Rb2PdBr4 [P4/mmm] by r2SCAN+rVV10 => volume 35.9 Å3/atom
V2ZnGaN [No. 156], no spin by r²SCAN => volume 12.3 Å3/atom
Fe2TiSb [Fm-3m] by r²SCAN => volume 13.9 Å3/atom
LaSBr [R-3m] by r2SCAN+rVV10 => volume 30.2 Å3/atom
zirconium dichloride (ZrCl2) [No. 166] by HSE06+D3 => volume 20.4 Å3/atom [observed: ZrCl2 (R3m): volume 21.33 Å³/atom (diffraction)]
La2ThPO4 [No. 10] by r²SCAN => volume 18.5 Å3/atom
zinc-blende GaAs [F-43m] by r2SCAN+rVV10 => volume 22.5 Å3/atom [observed: volume 22.59 Å³/atom (diffraction)]
Ta3Mo2C4 [No. 166] by r2SCAN+rVV10 => volume 11.5 Å3/atom
NdNiRuP2 [P4/nmm] by r²SCAN => volume 15.6 Å3/atom
YGaS2 [No. 166] by r²SCAN => volume 24.0 Å3/atom
BaPbP [No. 129] by r²SCAN => volume 33.9 Å3/atom
PaAl4 [Imma] by r²SCAN => volume 18.9 Å3/atom